Computed values

formula	space group	case	method	remark	result	experiment
monoclinic Sn₅Si₃	Cm, no. 8	-	r2SCAN meta-GGA	-	lattice parameter a 16.14 Å; unit-cell parameter b 4.328 Å; lattice constant c 7.509 Å; angle between the a and c axes of the conventional cell 117.6 deg	-
monoclinic yttrium oxide	C2/m, no. 12	-	r2SCAN+D3(BJ)-ATM	-	calculated maximum gap around the Fermi energy 4.557 eV; calculated electronic gap between occupied and empty levels 4.557 eV	Y2O3 (bixbyite, Ia-3): band gap = 5.5 eV
tetragonal NbTiN₂(0 0 1)	I4₁/amd, no. 141	6.4-Å-thick slab	DFT (PBEsol)	-	γ_surf 1.49 J m⁻²	-
Sn3Si5	P-43m	-	DFT (PBEsol)	-	cell volume per atom 25.0 Å^3/atom	-
InGaN2	Pmn21	(100) surface, 5.1 Å film	HSE06@PBE	-	calculated energy band gap 1.49 eV	In0.5Ga0.5N (alloy, wurtzite, P63mc): band gap = 1.75 eV (film, 295 K, optical absorption)
orthorhombic Hf₃CN₂(0 1 0)	Immm, no. 71	9.1-Å-thick slab	DFT (PBE)	-	D(E) averaged from about 0.2 eV below to about 0.2 eV above EF 0.220 states/eV per atom	-
monoclinic MoWO₆	Pm, no. 6	nanosheet, 2L	DFT-LDA	doubtful	CBM depth below vacuum 7.35 eV	-
monoclinic BiNa₃O₄	P2/c, no. 13	Ge_{Bi} center, 1-in-4 replacement	DFT-LDA	doubtful: it includes the strain energy of another functional's geometry	energy of substitution -1.44 eV	-
rhombohedral zinc metastannate	R32, no. 155	Bi_{Sn} center, 1-in-8 replacement	DFT (PBEsol)	-	energy of substitution 2.52 eV	-
trigonal ZnCdSSe(11-20)	P3m1, no. 156	8.2-Å-thick slab	DFT (PBE)	-	nearest-neighbor distance averaged over all atoms 2.397 Å; film thickness (nucleus to nucleus) 6.577 Å; separation of the closest pair of atoms 2.270 Å	-
GaAl4AsP4	I-4	-	DFT (PBEsol)	-	cell volume per atom 20.9 Å^3/atom	-
tetragonal B₂PN	P-4m2, no. 115	-	SevenNet-l3i5 (machine-learned potential)	doubtful: it relaxed to a cell whose proportions differ from the given one's by over 8%	K0 252 GPa	-